formula; symmetry; case; method; remark; result; experiment
simple hexagonal Si; P6/mmm; started as P6/mmm; PBEsol; -; V/N 14.8 Å³/atom; Si (Fd-3m): volume 20.02 Å³/atom (diffraction)
ZrTiSe2H2Br2; R3m; under biaxial strain of -2.25% in the (0001) plane, other dimensions fixed; HSE06+D3; -; "mean NN distance 2.303 Å; shortest Se nearest-neighbour distance 2.561 Å; d_max from Se to its first coordination shell 2.694 Å"; -
W2Ti3Hf2N7; R3m; -; LDA; -; electronic density of states near the Fermi level (within about 0.4 eV) 0.449 states/eV per atom; -
VCoGe; Pnma; -1.6% biaxial strain in the (001) plane; optB88-vdW; -; calculated band gap 0.00 eV; -
LiSmPd2P2; P-3m1; -; PET-OMat-S (machine-learned potential); without LO-TO splitting; highest-frequency Γ mode without LO–TO splitting 366 cm⁻¹; -
ZrTi2VC4; C2/m; -; PET-MAD-S 1.6 (machine-learned potential); -; formation energy -0.88 eV per atom; -
ThRhP; F-43m; -; HSE06; -; "calculated smallest direct gap 1.738 eV; hole effective mass (harmonic mean over directions) 0.251 m₀"; -
Sc3Ga3WO12; R3; at the lattice parameters of Sc3In3WO12; HSE06; -; calculated band gap 4.61 eV; -
NaBiTi2O6; C2/m; -; PBEsol; -; V/N 15.2 Å³/atom; -
InBiS2; C2/m; -; r²SCAN; -; calculated band gap 0.00 eV; -
GdNiAl4Ge2; R-3m; -; PBEsol; -; formation energy -0.52 eV per atom; -
Sr2CdAl7; P-4m2; -; PBEsol; -; electronic density of states near the Fermi level (within about 0.2 eV) 0.224 states/eV per atom; -
Yb2O2S; P-3m1; under 3 GPa pressure; HSE06; -; "cell length a 3.668 Å; unit-cell parameter c 6.414 Å; density ρ 9.114 g/cc; mean NN distance 2.310 Å; shortest S nearest-neighbour distance 2.791 Å; d_max from S to its first coordination shell 2.791 Å"; "Yb2O2S (La2O3 type, P-3m1) at ambient pressure: a = 3.723, c = 6.503 Å; Yb2O2S (P-3m1) at ambient pressure: density 8.69 g/cm³ (X-ray)"
Mg3InTe4; Cmmm; -; HSE06; doubtful: it includes the strain energy of another functional's geometry; formation energy -0.78 eV per atom; -
Sr2GeO4; Fddd; -; PBEsol; -; V/N 15.9 Å³/atom; -
LaAgTiO4; P4/nmm; under 6 GPa pressure; PBEsol; -; electron band mass 0.64 m₀; -
Pd2B; Pnnm; at 4 GPa; SCAN; -; electronic density of states near the Fermi level (within about 0.4 eV) 0.247 states/eV per atom; -
Ti3Sn2N5; C2/m; under biaxial strain of -1% in the (010) plane; PBEsol; -; "electronic density of states near the Fermi level (within about 0.2 eV) 0.427 states/eV per atom; E_strain 2.151 meV per atom; ⟨σ∥⟩ (tension positive) -2.950 GPa"; -
Ru3Pt2Ni; C2/m; -; WC; -; calculated band gap 0.00 eV; -
CoPtPd2Si5; P3m1; +1.5% [0001] uniaxial strain; HSE06; -; "electronic density of states near the Fermi level (within about 0.2 eV) 0.262 states/eV per atom; E_strain 0.442 meV per atom; uniaxial tensile stress (negative in compression) 1.392 GPa"; -
TiTaCo6; Fm-3m; -; HSE06; -; calculated band gap 0.00 eV; -
BaMnAlIn2; P4/mmm; -; PBEsol; -; "electronic density of states near the Fermi level (within about 0.2 eV) 0.450 states/eV per atom; Hill shear modulus 37.80 GPa; E_VRH 95.16 GPa; elastic constant C11 184.8 GPa; elastic constant C12 6.75 GPa; elastic constant C13 13.55 GPa"; -
AuS2Br; C222_1; -; LDA; -; electron band mass 0.34 m₀; -
Co6CuNi5; Immm; -; MACE-MPA-0 (machine-learned potential); -; formation energy 0.04 eV per atom; -
Cu4I3Cl; P-43m; under biaxial strain of -1% in the (001) plane; GLLB-SC; -; calculated band gap 2.40 eV; -
TiMo3Se5Te3; Cm; +1.5% biaxial strain in the (100) plane; rev-vdW-DF2; -; V/N 23.1 Å³/atom; -
Cu2Al3; P-3m1; +2.4% [1-100] uniaxial strain, lateral dimensions fixed; r²SCAN; -; "electronic density of states near the Fermi level (within about 0.2 eV) 0.235 states/eV per atom; E_strain 5.102 meV per atom; uniaxial tensile stress (negative in compression) 4.664 GPa"; -
Bi2SiN2O2; P-3m1; at the lattice parameters of Bi2CN2O2; LDA; -; calculated smallest direct gap 0.638 eV; -
HfNbCoSi2; C2/m; -; PET-OMat-S (machine-learned potential); without LO-TO splitting; highest-frequency Γ mode without LO–TO splitting 468 cm⁻¹; -
In2AlP3; Cmcm; -; MACE-MPA-0 (machine-learned potential); -; formation energy -0.07 eV per atom; -
Ta2CoMo6; C2/m; -; PBEsol; -; formation energy 0.03 eV per atom; -
Rh2Pd3; R-3m; under 2 GPa pressure; SG4; -; calculated band gap 0.00 eV; -